Simulation summary

| Crystal | Space group | System | lab value | Method | Remark | Mean atomic volume [A^3/atom] |
|---|---|---|---|---|---|---|
| RuPdZnPb | P4mm | (001) plane strained biaxially by -0.8% | - | DFT (PBE) | - | 17.0 |
| Tl3NbS2Se2 | Fmm2 | - | - | DFT (PBEsol) | - | 28.4 |
| Fe2Co3Pt3 | P-4m2 | +1.6% biaxial strain in the (001) plane | - | DFT (PBE) | - | 13.3 |
| CuAlSn2O6 | R3 | - | - | MACE-MPA-0 (machine-learned potential) | - | 11.3 |
| B4SbAs2P | P-42m | - | - | DFT (PBEsol) | - | 14.1 |
| SnSi3O8 | Fmm2 | - | - | SevenNet-0 (machine-learned potential) | - | 20.3 |
| Pt3PdGeSi3 | Pm | -0.5% biaxial strain in the (100) plane | - | DFT (PBE) | - | 15.6 |
| CuSnAl2S5 | P3m1 | at a pressure of 2 GPa | - | DFT (LDA) | - | 17.1 |
| HfZrTi2O8 | C2/m | (100) plane strained biaxially by +1% | - | DFT (r2SCAN) | - | 11.6 |
| Sr2MoCrO6 | P4/mmm | - | - | DFT (LDA) | not the ground state | 11.4 |
| zinc-blende GaP | F-43m | - | volume 20.24 Å³/atom (diffraction) | CHGNet 0.3.0 (machine-learned potential) | - | 20.8 |
| hexagonal close-packed ruthenium metal | - | (0001) plane strained biaxially by +1.5% | unstrained Ru (P63/mmc): volume 13.55 Å³/atom (diffraction) | PET-MAD-S 1.6 (machine-learned potential) | - | 13.8 |